DFT results

Formula  Symmetry  Case  Method  Remark  Result  experiment
ReO3-type WO₃  -  +2% axial strain in the [001] direction  DFT-PBEsol  without LO-TO splitting  highest Γ-point phonon frequency 579 1/cm  -
trigonal NbZrHfSe₆  P3m1  lattice parameters set to HfZrNbS₆ values  r²SCAN+rVV10  -  near-Fermi-level density of states (DOS, window half-width ≈ 0.2 eV) 0.332 states/eV per atom  -
δ-HfN  -  -  DFT-PBE  -  volume 11.7 Å3/atom  volume = 11.53 Å³/atom (diffraction)
tetragonal Zr₂SrBaO₆  P4/mmm  -  DFT-PBEsol  -  a-axis lattice constant 4.162 Å; lattice parameter c 8.323 Å; volumetric mass density 5.798 g/cm3; mean nearest-neighbor separation 2.244 Å  -
tetragonal TaSbS₅  I4mm  -  DFT-PBE  -  near-Fermi-level density of states (DOS, window half-width ≈ 0.2 eV) 0.454 states/eV per atom  -
ZnGeO2  Cmc21  -  HSE06@PBE  -  computed band gap 2.45 eV  -
Cu2ScAlO4  P-6m2  +3% biaxial strain in the (11-20) plane  DFT (LDA)  doubtful  m_h* (harmonic average over directions) 2.067 m0  -
tetragonal Al₂InP₃  I4̄m2  lattice parameters set to InAl₂As₃ values  PET-OMAD-S (machine-learned potential)  -  compression modulus 47 GPa  -
CsN2  I4/mmm  on the lattice of CsO2  PET-OMAD-S (machine-learned potential)  without LO-TO splitting  highest Γ-point phonon frequency 1939 1/cm  -
AgMg2GaSe4  Pmn21  +2.4% biaxial strain in the (010) plane  r²SCAN+D4  -  volume 25.8 Å3/atom  -
MgCdTe2  R3m  -  SevenNet-l3i5 (machine-learned potential)  without LO-TO splitting  highest Γ-point phonon frequency 233 1/cm  -
β-Si₃N₄  -  -2% axial strain in the [11̄00] direction  DFT-PBE  -  average electron effective mass 0.50 m0  Si3N4 (amorphous): electron mass = 0.5 m_e (film, approximate value)
orthorhombic ZrHf₃S₈  Pmm2  -  HSE06@PBE  -  computed direct gap E_g,dir 1.763 eV  -
tetragonal LuLaMgO₄  I4mm  -  DFT-PBEsol  -  a-axis lattice constant 3.808 Å; lattice parameter c 11.97 Å; volumetric mass density 7.694 g/cm3; mean nearest-neighbor separation 2.046 Å; shortest bond length from O to its first coordination sphere 1.905 Å; largest O–ligand distance in the first coordination shell 2.288 Å  -
trigonal VSiC₂  P3m1  lattice parameters set to WSiC₂ values  DFT (LDA)  -  near-Fermi-level density of states (DOS, window half-width ≈ 0.2 eV) 0.333 states/eV per atom  -
orthorhombic NiPdGeSi  Pmn2₁  ε_biax = -0.5% in the (100) plane  DFT-PBE  -  near-Fermi-level density of states (DOS, window half-width ≈ 0.2 eV) 0.326 states/eV per atom; energy relative to the unstrained structure 0.262 meV atom⁻¹; ⟨σ_∥⟩ (tension positive) -0.506 GPa  -
CdZn3S2Se2  P3m1  -1.2% biaxial strain in the (0001) plane  DFT (LDA)  -  computed band gap 0.42 eV  -
rhombohedral YScO₃  R3c  -  DFT-PBE  doubtful  average electron effective mass 2.12 m0  -
rhombohedral Bi2Se3  R-3m  +2% biaxial strain in the (0001) plane  PBE+D3(BJ)  -  perpendicular strain ε_⊥ along the (0001) normal -2.256 %  -
hexagonal Bi₃AuHf₂Gd₃  P6₃/mcm  -  PBE+U  -  a-axis lattice constant 9.325 Å; lattice parameter c 6.216 Å  -
trigonal Al₂NP  P3m1  shear strain of +6.75% between the [0001] and [11̄00] directions  DFT (r2SCAN)  -  mean nearest-neighbor separation 2.017 Å; shortest bond length from P to its first coordination sphere 2.233 Å; largest P–ligand distance in the first coordination shell 2.360 Å  -
In₆Se₅S  -  isolated sheet  MS2  -  valence band maximum below the vacuum level 6.15 eV  -
hexagonal SiGe  P6₃/mmc  -  DFT-PBEsol  -  isotropic aggregate V_P 5.060 km/s; isotropic aggregate V_S 2.466 km/s; θ_D from the mean sound velocity 316.2 K  -
Zn4Te2SSe  Amm2  -  DFT-PBEsol  -  largest Te–ligand distance in the first coordination shell 2.609 Å  -